DFT results

Ba5P4 in Cmce, orthorhombic, Ge incorporated on the P sublattice (Ge_P) (next to 1 P), substituted fraction x = 1/16 | DSH (remark: doubtful) | calculated largest gap near E_F: 0.743 eV
Li2AgBiCl6 in R3, rhombohedral, neutral Li interstitial (Li_i), 30-atom host supercell | r²SCAN | calculated largest gap near E_F: 1.270 eV | calculated energy gap between occupied and unoccupied states: 1.270 eV
Cs2Se2O5 in P1, triclinic | HSEsol | calculated largest gap near E_F: 5.123 eV | calculated energy gap between occupied and unoccupied states: 5.123 eV
Li2PbSnS2Se2 in C2, monoclinic, Te incorporated on the S sublattice (Te_S), substituted fraction x = 1/8 | HSE06 | calculated largest gap near E_F: 2.339 eV | calculated energy gap between occupied and unoccupied states: 2.339 eV
B3N2As in R32, rhombohedral, O incorporated on the N sublattice (O_N) (site 2 of 2), 6.25% O substitution | LDA | calculated largest gap near E_F: 0.992 eV | calculated energy gap between occupied and unoccupied states: 0.000 eV
BiTeO4 in Cc, monoclinic, neutral O-site vacancy (V_O) (site 8 of 8), 24-atom host supercell | HSE06 | calculated largest gap near E_F: 2.837 eV | calculated energy gap between occupied and unoccupied states: 2.837 eV
SnGeSeTe in Pm, monoclinic, neutral antisite Se on the Te sublattice (Se_Te), 32-atom host supercell | AK13 | calculated largest gap near E_F: 0.397 eV | calculated energy gap between occupied and unoccupied states: 0.397 eV
Pb4SeTe3 in R-3m | HSE06 | calculated largest gap near E_F: 0.931 eV | calculated energy gap between occupied and unoccupied states: 0.931 eV
Ca3SbBr3 in Pm-3m, cubic, neutral Ca-site vacancy (V_Ca), 28-atom host supercell | PBEsol+D3(BJ)-ATM (remark: doubtful: the moment doesn't fit the electron count, so bands are partly filled on this k-mesh) | calculated largest gap near E_F: 1.544 eV | calculated energy gap between occupied and unoccupied states: 0.000 eV
ThZrTiO6 in Cm, monoclinic | RS-DDH | calculated largest gap near E_F: 5.509 eV | calculated energy gap between occupied and unoccupied states: 5.509 eV
InGa2Al3N6 in P31m, Sn substituting for Ga, 1 in 6 | HSE06 | calculated largest gap near E_F: 2.885 eV | calculated energy gap between occupied and unoccupied states: 0.000 eV
ScInAlN3 in C2/c, monoclinic | HSE06 | calculated largest gap near E_F: 3.126 eV | calculated energy gap between occupied and unoccupied states: 3.126 eV
CdHgZn2S4 in Pm, Ga substituting for Cd, 1 in 4 | PBEsol | calculated largest gap near E_F: 0.755 eV | calculated energy gap between occupied and unoccupied states: 0.000 eV
Hf3SnS8 in P2/m, V substituting for Hf (site 1 of 2), 1 in 6 | HSE06+D3(BJ) | calculated largest gap near E_F: 0.873 eV | calculated energy gap between occupied and unoccupied states: 0.873 eV | total magnetization of the cell: 1 Bohr magnetons | maximum local spin moment: 1.016 Bohr magnetons
MgZn2Se2Te in P21, monoclinic, neutral Te-site vacancy (V_Te), 24-atom host supercell | PBEsol | calculated largest gap near E_F: 1.215 eV | calculated energy gap between occupied and unoccupied states: 1.215 eV
SiSn in Pm, monoclinic, As incorporated on the Sn sublattice (As_Sn) (site 3 of 6), substituted fraction x = 1/12 | HSE06 | calculated largest gap near E_F: 0.378 eV | calculated energy gap between occupied and unoccupied states: 0.000 eV
Cu2HfSe3 in P21/m, monoclinic | vdW-DF-C09 | calculated largest gap near E_F: 0.447 eV | calculated energy gap between occupied and unoccupied states: 0.447 eV
BeZnI4 in I222, orthorhombic | EV93 | calculated largest gap near E_F: 3.546 eV | calculated energy gap between occupied and unoccupied states: 3.546 eV
tetradymite-type Bi2Te2Se in R-3m, rhombohedral, Si incorporated on the Te sublattice (Si_Te), substituted fraction x = 1/14 | DD-RSH-CAM+SOC | calculated largest gap near E_F: 0.543 eV; vs experiment: Bi2Te2Se (R-3m): band gap = 0.3 eV (n-type)
Ni3Se4O10Cl2 in C2/m, monoclinic, Bi incorporated on the Se sublattice (Bi_Se), substituted fraction x = 1/8 | HSE03 (remark: not the ground state) | calculated largest gap near E_F: 1.466 eV | calculated energy gap between occupied and unoccupied states: 0.755 eV | total magnetization of the cell: 11 Bohr magnetons | maximum local spin moment: 1.741 Bohr magnetons
PdSiS2Se in C2/m, monoclinic, P incorporated on the Se sublattice (P_Se), substituted fraction x = 1/6 | HSE03 | calculated largest gap near E_F: 1.202 eV | calculated energy gap between occupied and unoccupied states: 1.202 eV | total magnetization of the cell: 1 Bohr magnetons | maximum local spin moment: 0.288 Bohr magnetons
ScInS3, neutral Sc-site vacancy (V_Sc) in a sheet, 20-atom host supercell | HSE06 (remark: doubtful: the cell, or its vacuum, may be too small for this result) | calculated largest gap near E_F: 1.699 eV | calculated energy gap between occupied and unoccupied states: 1.699 eV | maximum local spin moment: 0.384 Bohr magnetons
Ba2BiTaO6 in R-3, W substituting for Ba, 1 in 6 | r2SCANh | calculated largest gap near E_F: 1.743 eV | calculated energy gap between occupied and unoccupied states: 1.743 eV | total magnetization of the cell: 2 Bohr magnetons | maximum local spin moment: 1.205 Bohr magnetons; vs experiment: Ba2BiTaO6 (R-3): band gap = 3.2 eV (film, 40 nm, optical absorption)
Mg2Cd5STe6 in Cm, monoclinic, neutral Te-site vacancy (V_Te) (site 1 of 6), 28-atom host supercell | GW (G₀W₀@PBEsol) | calculated largest gap near E_F: 1.693 eV | calculated energy gap between occupied and unoccupied states: 1.693 eV